Simulation summary

Experimentally, BaSe (Fm-3m) has a smallest direct gap of 3.66 eV (NaCl type, single crystal, 2 K, direct gap at X point). At the PBE0@PBE level, B1 BaSe shows a theoretical min. direct gap of 3.673 eV.
When LiCu2Ge (Fm-3m) is measured, the volume is 12.78 Å³/atom (diffraction). At the GGA-PBEsol level, LiCu₂Ge [Fm-3m] shows an atomic volume of 12.3 Å3/atom.
According to PET-OMat-S (machine-learned potential), BaZn [Pm-3m] has an atomic volume of 35.1 Å3/atom.
Measurements on KLiSe (P4/nmm) find a volume of 24.62 Å³/atom (diffraction). At the WC level, KLiSe [P4/nmm] shows an atomic volume of 24.0 Å3/atom.
At the GGA-PBE level, Ru₂Rh [P-3m1] shows an atomic volume of 14.0 Å3/atom.
According to DFT-LDA, GaAlN₂ [P3m1] (under biaxial strain of +3% in the (0001) plane, other dimensions fixed) has a theoretical min. direct gap of 2.415 eV.
At the r²SCAN level, TaNb₂CN₂ [P-6m2] shows an atomic volume of 11.0 Å3/atom.
According to GGA-PBEsol, Ti [P6/mmm] (-1.5% biaxial strain parallel to (0001)) has a strain along the (0001) plane normal of 0.709 %.
According to GGA-PBE, NiCuAl2 [P4/mmm] has an atomic volume of 12.7 Å3/atom.
At the PET-OMAD-S (machine-learned potential) level, Sc4As3P [Pm-3m] shows a G_H of 52.35 GPa, a Young's modulus (Voigt–Reuss–Hill average) of 132.2 GPa, a maximum phonon frequency at Γ (simulation cell) of 268.0 1/cm, a mixing energy relative to ScAs and ScP in the Fm-3m structure of 7.120 meV per atom, a Hill-averaged Poisson ratio of 0.263 and a speed of sound (longitudinal, polycrystalline) of 5.909 km s⁻¹.
At the GGA-PBEsol level, HfTiCN [P4/mmm] (in the HfZrCN lattice) shows a basal-plane ρ_e-ph at 300 K of 30.57 uOhm cm, a c-axis electron-phonon resistivity at 300 K of 28.12 uOhm cm, an e-ph coupling constant of 0.730 and an electron mean free path at 300 K of 4.005 nm.
According to GGA-PBEsol, calcite-type ScBO3 [R-3c] has an elastic stiffness c13 of 113.2 GPa, an elastic stiffness c33 of 203.3 GPa, an elastic stiffness c44 of 78.06 GPa, a Hill-averaged Poisson ratio of 0.297, a speed of sound (longitudinal, polycrystalline) of 8.999 km s⁻¹ and a transverse wave speed c_T in a polycrystalline solid of 4.833 km s⁻¹.
As measured, unstrained Al (Fm-3m) has a plasma energy of 14.76 eV (Drude parameter) and a product of resistivity and mean free path of 7.6 10⁻¹⁶ Ω m² (single crystal, by Fuchs' model, residual resistivity against thickness). At the PBE+D3(BJ) level, fcc Al (+1% biaxial strain parallel to (110)) shows an electronic density of states near the Fermi level (within about 0.2 eV) of 0.397 states/eV per atom, an average Fermi velocity of 14.38 10⁵ m/s, an unscreened plasma energy averaged over polarisation directions of 12.39 eV and a ρ_0λ averaged over transport directions of 5.059 10⁻¹⁶ Ω m².
According to DFT-LDA, rock-salt SrTe [Fm-3m] has an atomic volume of 35.0 Å3/atom.
According to GGA-PBEsol, antifluorite Rb2Te [Fm-3m] (-2% uniaxial strain along [001]) has an atomic volume of 49.5 Å3/atom.
As measured, unstrained KTaO3 (perovskite, Pm-3m) has an electron mass of 0.8 m_e (density-of-states, Seebeck coefficient). At the SCAN level, cubic KTaO₃ (-3.6% biaxial strain parallel to (001)) shows a conduction-band effective mass of 0.40 m0.
At the LAK level, Sn2GeSi [P-4m2] shows a conduction-band effective mass of 0.12 m0.
At the GGA-PBEsol level, HfNbC₂ [R-3m] (in the HfZrC₂ lattice) (remark: without LO-TO splitting) shows a highest Γ-point phonon frequency of 636 1/cm.
According to GGA-PBE, beta-Li₃Sb (-0.8% axial strain in the [110] direction) has a m_h* (harmonic average over directions) of 0.279 m0.
At the MACE-MPA-0 (machine-learned potential) level, Hf2CO [R-3m] shows a lowest optical-branch frequency at the BZ center (negative for an imaginary mode) of 95.33 1/cm.
According to GGA-PBE, PtAu [P4/mmm] has a Debye characteristic temperature from elastic data of 177.3 K.
At the GGA-PBEsol level, C15 Laves phase BaRh₂ shows an electronic density of states near the Fermi level (within about 0.2 eV) of 1.286 states/eV per atom, a spin polarisation near the Fermi level of -3.59 % and a largest atomic spin magnetic moment of 0.046 Bohr magnetons.
At the RPBE level, TiTaGe₂ [P4/mmm] shows an electronic density of states near the Fermi level (within about 0.2 eV) of 0.585 states/eV per atom and an average Fermi velocity of 4.145 10⁵ m/s.
At the PET-OMAD-S (machine-learned potential) level, PdZn [P4/mmm] (in the NiZn lattice) shows an elastic stiffness c44 of 180.5 GPa, a Hill-averaged Poisson ratio of 0.360, a speed of sound (longitudinal, polycrystalline) of 6.623 km s⁻¹, a transverse wave speed c_T in a polycrystalline solid of 3.099 km s⁻¹ and a Debye characteristic temperature from elastic data of 460.4 K.
When unstrained ZnS (phase not stated) is measured, the electron mobility is 180 cm²/(V s) (300 K, high purity) and the hole mobility is 10 cm²/(V s) (300 K, high-purity). According to PBEsol on HSE06 bands+SOC, hexagonal ZnS (+1% axial strain in the [0001] direction) has an orientation-averaged electron mobility at 300 K of 451.9 cm²/(V s), a μ_n (∥ stress, 300 K) of 478.3 cm²/(V s), an average electron mobility perpendicular to the stress at 300 K of 438.8 cm²/(V s), a directionally averaged hole mobility at 300 K of 41.29 cm²/(V s), a hole mobility along the stress direction at 300 K of 29.74 cm²/(V s) and a mean transverse hole mobility μ_h (⊥ loading axis, T = 300 K) of 47.07 cm²/(V s).
At the PET-OMAD-S (machine-learned potential) level, Y4PS3 [Pm-3m] shows a transverse wave speed c_T in a polycrystalline solid of 3.082 km s⁻¹ and a Debye characteristic temperature from elastic data of 372.3 K.
At the r²SCAN level, RuCu [P-6m2] shows an atomic volume of 12.8 Å3/atom.
At the PET-OMAD-S (machine-learned potential) level, D022 TaAl₃ [I4/mmm] (-2.4% biaxial strain parallel to (110)) shows a lowest optical-branch frequency at the BZ center (negative for an imaginary mode) of 178.2 1/cm.
According to WC, half-Heusler TiCoSb (+2.4% biaxial strain parallel to (001)) has an atomic volume of 17.0 Å3/atom.
Experiment gives unstrained LiCl (Fm-3m) an optical gap of 8.6 eV (lowest absorption peak). At the r²SCAN level, rock-salt LiCl (under biaxial strain of +3.6% in the (001) plane, other dimensions fixed) shows a theoretical E_g of 6.93 eV.
Experimentally, ZnTe (zincblende, F-43m) has a formation enthalpy of -119.2 kJ/mol, or -0.6177 eV/atom (298 K). At the GGA-PBEsol level, rock-salt ZnTe shows a heat of formation of -0.16 eV atom⁻¹.
According to GGA-PBEsol, Be₃HgS₄ [P-43m] has a speed of sound (longitudinal, polycrystalline) of 5.607 km s⁻¹, a transverse wave speed c_T in a polycrystalline solid of 3.002 km s⁻¹ and a Debye characteristic temperature from elastic data of 390.6 K.